formula  symmetry  case  functional  remark  result  lab value
Y2Co2In  Immm, no. 71  -  r2SCAN  -  DOS within ~0.2 eV of EF 0.746 states/eV per atom; near-EF spin polarization -45.18 %; largest atomic spin magnetic moment 1.538 μB  -
Y2Ni3ZnGe4  P-4m2, no. 115  -  N12  -  DOS within ~0.2 eV of EF 0.385 states/eV per atom  -
HfTi5C4  P3m1, no. 156  pressure: 12 GPa  r2SCAN  -  DOS within ~0.2 eV of EF 0.291 states/eV per atom  -
Ag2F3  P4/mmm, no. 123  -  LDA (VWN)  -  DOS within ~0.2 eV of EF 0.413 states/eV per atom  -
BaPdAuGa  R3m, no. 160  in the BaPdCuGa lattice  WC  -  DOS within ~0.2 eV of EF 0.546 states/eV per atom; average Fermi velocity 5.693 10⁵ m/s  -
W3Co2Al3  P-62m, no. 189  (11-20) plane strained biaxially by +2.4%, remaining dimensions unchanged  HISS  -  DOS within ~0.2 eV of EF 0.339 states/eV per atom; E(ε) − E(0) 26.02 meV/atom; ⟨σ∥⟩ (tension positive) 11.82 GPa  -
SrRh4P3  P4/mmm, no. 123  under +2.4% shear between [110] and [001]  PBEsol  -  DOS within ~0.2 eV of EF 0.347 states/eV per atom; E(ε) − E(0) 1.442 meV/atom; stress in shear 1.205 GPa  -
Hf6CuGa2  P-62m, no. 189  pressure: 8 GPa  r2SCAN  -  DOS within ~0.2 eV of EF 0.773 states/eV per atom  -
Cu2MoCl6  R-3, no. 148  (0001) plane strained biaxially by +0.75%  rev-vdW-DF2  -  DOS within ~0.2 eV of EF 0.494 states/eV per atom; near-EF spin polarization 99.99 %; largest atomic spin magnetic moment 1.751 μB; E(ε) − E(0) 0.246 meV/atom; ⟨σ∥⟩ (tension positive) 0.469 GPa  -
MnRhP  P-62m  -  r2SCAN  -  DOS within ~0.2 eV of EF 0.423 states/eV per atom; near-EF spin polarization -40.97 %; Hill-averaged shear modulus GH 76.11 GPa; VRH Young's modulus 198.0 GPa; C11 279.2 GPa; C12 135.4 GPa  -
Ti5Nb  Amm2, no. 38  -1% uniaxial strain parallel to [001]  PBEsol  -  DOS within ~0.2 eV of EF 1.388 states/eV per atom; E(ε) − E(0) 0.766 meV/atom; σ_uniaxial (tensile > 0) -0.956 GPa  -
Mo5Cu3Ni2  Cm  at 10 GPa  HSE06  -  DOS within ~0.2 eV of EF 0.508 states/eV per atom  -
CuCN2  R-3m, no. 166  -1.5% uniaxial strain parallel to [0001]  r2SCAN+D3(BJ)  -  DOS within ~0.2 eV of EF 0.474 states/eV per atom; average Fermi velocity 3.995 10⁵ m/s  -
Fe3Co4Pd  Pm  +1.5% biaxial strain in the (001) plane  r2SCAN  -  DOS within ~0.2 eV of EF 0.734 states/eV per atom; near-EF spin polarization -64.64 %; largest atomic spin magnetic moment 2.920 μB  -
IrAgCoCu  P3m1, no. 156  -  PBEsol  -  DOS within ~0.2 eV of EF 0.958 states/eV per atom; average Fermi velocity 3.181 10⁵ m/s; near-EF spin polarization -25.26 %; largest atomic spin magnetic moment 1.783 μB  -
Ti4CN3  Cmmm, no. 65  +1.6% uniaxial strain parallel to [010]  LDA  -  DOS within ~0.2 eV of EF 0.374 states/eV per atom  -
Ag6AlIn3  Cm, no. 8  -  r2SCAN  doubtful  DOS within ~0.2 eV of EF 0.301 states/eV per atom  -
TiVInC  P6_3mc, no. 186  -  r2SCAN+rVV10  -  DOS within ~0.2 eV of EF 0.607 states/eV per atom  -
Ag7Cu  Fm-3m, no. 225  -  LDA  -  DOS within ~0.2 eV of EF 0.275 states/eV per atom; Hill-averaged shear modulus GH 46.86 GPa; VRH Young's modulus 126.8 GPa; C11 173.7 GPa; C12 129.2 GPa; C44 76.78 GPa  -
B19 TiAu  Pmma  at 10 GPa  r2SCAN  -  DOS within ~0.2 eV of EF 0.599 states/eV per atom; average Fermi velocity 4.100 10⁵ m/s; near-EF spin polarization 34.84 %; largest atomic spin magnetic moment 0.853 μB  TiAu (Pmma): ordered moment = 0.15 μB (for Ti, at 2 K, by neutron diffraction, on a polycrystal)
Pb2HgSSe2  I4mm  -  PBEsol  -  DOS within ~0.2 eV of EF 0.204 states/eV per atom  -
cubic perovskite SrNbO3  Pm-3m  +2% biaxial strain in the (001) plane, other dimensions held  PBEsol  -  DOS within ~0.2 eV of EF 0.252 states/eV per atom; E(ε) − E(0) 13.60 meV/atom; ⟨σ∥⟩ (tension positive) 8.182 GPa  -
Zr2Si  P6_3/mmc, no. 194  -  r2SCAN+D3(BJ)  -  DOS within ~0.2 eV of EF 0.307 states/eV per atom; energy difference ΔE with respect to the I4/mcm phase 192.6 meV/atom  -
Zr2W3Ni  C2, no. 5  pressure: 8 GPa  WC  -  DOS within ~0.2 eV of EF 0.973 states/eV per atom  -
MoSnS2Se2  C2/m, no. 12  -  rVV10  -  DOS within ~0.2 eV of EF 0.458 states/eV per atom; Hill-averaged shear modulus GH 24.13 GPa; VRH Young's modulus 60.45 GPa; Poisson's ratio (Hill) 0.253  -
In2AlS4  I-4, no. 82  in the In2AlSe4 lattice  r2SCAN  -  DOS within ~0.2 eV of EF 0.365 states/eV per atom  -
BaSrCo4C4  I422  -  PBEsol  -  DOS within ~0.2 eV of EF 0.530 states/eV per atom  -
IrPt2Si4  C2/m, no. 12  -  r2SCAN  -  DOS within ~0.2 eV of EF 0.227 states/eV per atom  -
MnGa4  Im-3m  +4.5% shear strain between [110] and [001]  r2SCAN  not the ground state  DOS within ~0.2 eV of EF 0.285 states/eV per atom; near-EF spin polarization 68.33 %; largest atomic spin magnetic moment 1.137 μB; E(ε) − E(0) 7.768 meV/atom; stress in shear 3.275 GPa  MnGa4 (Im-3m): ordered moment = 0.8 μB (for Mn, at 1.5 K, by neutron powder diffraction, on a polycrystal)
Fe4CoPd3  P4/mmm  -  MS1  -  DOS within ~0.2 eV of EF 0.579 states/eV per atom; near-EF spin polarization -55.33 %; largest atomic spin magnetic moment 3.205 μB  -
CsMnNiCl6  P312, no. 149  -  LDA  -  DOS within ~0.2 eV of EF 0.537 states/eV per atom; near-EF spin polarization 98.85 %; largest atomic spin magnetic moment 3.586 μB  -
Nb2Co7  C2/m  at 5 GPa  PBEsol  -  DOS within ~0.2 eV of EF 1.495 states/eV per atom; near-EF spin polarization -41.03 %; largest atomic spin magnetic moment 0.852 μB  -